First-principles data

With sX-LDA, we obtain for Zr2Ir6B (space group Fm-3m) a calculated VBM–CBM gap of 0.00 eV.
Calculations on the monoclinic TiTa2Se4(010) surface (space group C2/m) (d_slab = 8.5 Å) with PBEsol+DMFT yield a calculated VBM–CBM gap of 0.00 eV.
Calculations on the L12 TaRh3(111) surface (d_slab = 17.8 Å) with r2SCAN yield a calculated VBM–CBM gap of 0.00 eV.
Calculations on hexagonal Ta2CN (space group P-6m2) with PBEsol yield a calculated VBM–CBM gap of 0.00 eV.
Calculations on tetragonal MgAg2Zn (space group P4/mmm) with SG4 yield a calculated VBM–CBM gap of 0.00 eV.
Calculations on the tetragonal KAg2PSe4(100) surface (space group I-42m) (d_slab = 13.7 Å) with HSE06 yield a calculated VBM–CBM gap of 1.81 eV.
With WC, we obtain for the tetragonal IrSn4(100) surface (space group P4/nbm) (d_slab = 12.7 Å) a calculated VBM–CBM gap of 0.00 eV. In experiments on bulk IrSn4 (I41/acd), the band gap is 0 eV (a metal, no gap).
With HSEsol, we obtain for perovskite rubidium calcium hydride a calculated VBM–CBM gap of 4.27 eV.
Calculations on a two-dimensional crystal of monoclinic Ge3As2P (space group C2/m) (1-layer slab) with HSE06+D3(BJ) yield a calculated VBM–CBM gap of 2.31 eV.
Calculations on the (010) surface of Mg2Ir3Zn3 (space group Amm2) (5.9 Å film) with HSE06 yield a calculated VBM–CBM gap of 0.00 eV.
Calculations on the hexagonal Nb2FeGa3(10-10) surface (space group P6_3/mmc) (d_slab = 13.1 Å) with HSE06 yield a calculated VBM–CBM gap of 0.00 eV.
With HSE06, we obtain for tetragonal YTi2Co3 (space group P4/mmm) a calculated VBM–CBM gap of 0.00 eV.
Calculations on Ta3TiC4 (space group I4/mmm) with TM yield a calculated VBM–CBM gap of 0.00 eV.
With HSE06, we obtain for a (100)-oriented slab of Pd2In3 (t ≈ 11 Å, outermost In atoms replaced with Tl) a calculated VBM–CBM gap of 0.00 eV.
Calculations on tetragonal WNi3 (space group I4/mmm) with optB86b-vdW yield a calculated VBM–CBM gap of 0.00 eV.
Calculations on monoclinic Zr4Ni8AlGaSb2 (space group C2/m) with r²SCAN+rVV10 yield a calculated VBM–CBM gap of 0.00 eV.
With HSE06, we obtain for MgCd2S3 (space group Immm) a calculated VBM–CBM gap of 1.66 eV.
With HSE06, we obtain for the orthorhombic CaNbBi2O8(010) surface (space group Cmmm) (d_slab = 10.7 Å) a calculated VBM–CBM gap of 0.00 eV.
With TASK, we obtain for the monoclinic BaScTe3(001) surface (space group C2/m) (d_slab = 8.1 Å) a calculated VBM–CBM gap of 0.68 eV.
With DD-PBE0, we obtain for trigonal Tl3ClBr2 (space group P-3m1) a calculated VBM–CBM gap of 3.63 eV.
Calculations on the (101) surface of Ba3Mg2 (space group P4/mmm) (4.2 Å film) with HSE03 yield a calculated VBM–CBM gap of 0.00 eV.
With HISS+SOC, we obtain for Ti4TaMo3C6 (space group P1) a calculated VBM–CBM gap of 0.00 eV.
Calculations on the (11-20) surface of SrTiF6 (space group R-3m) (14.3 Å film) with HSE06 yield a calculated VBM–CBM gap of 6.80 eV.
With HSEsol, we obtain for tetragonal Sr2CaMg3 (space group P4/mmm) a calculated VBM–CBM gap of 0.00 eV.